DFT results

Formula  Theory  Volume [Å³/atom]  experiment
Ni (nickel)  revTPSS  10.4  volume 10.94 Å³/atom (293 K, diffraction)